With RPBE, we obtain for zinc-blende NbN an atomic volume of 13.7 Å³ per atom. Experimentally, NbN (Fm-3m) has a volume of 10.52 Å³/atom (diffraction).
With SCAN, we obtain for NbTa3P4 [Pm] (under uniaxial strain of +2.4% in the [100] direction) a density of states within about 0.2 eV of the Fermi energy of 0.410 states/eV per atom.
With r2SCAN0, we obtain for PbSiC2 [P-4m2] a computed band gap of 2.52 eV.
Calculations on a sheet of ScBCO with SevenNet-l3i5 (machine-learned potential) yield a minimum optical phonon frequency ω_min at the Γ point (imaginary modes negative) of -69.16 cm^-1.
Calculations on Al3As2Sb [Imm2] with PET-OMat-S (machine-learned potential) yield a ΔH_f of -0.35 eV per atom.
With PW91, we obtain for AuTe2I [Pmma] (remark: doubtful: it includes the strain energy of another functional's geometry) a ΔH_f of -0.15 eV per atom.
With r2SCAN, we obtain for Sn2C3Si3 [Cm] (+1.5% uniaxial strain along [001]) a longest C–neighbour distance in the first coordination sphere of 2.250 Å and an average transverse strain of -0.382 %.
With PBE, we obtain for Ti4CdAlC2 [P-6m2] a density of states within about 0.2 eV of the Fermi energy of 0.512 states/eV per atom.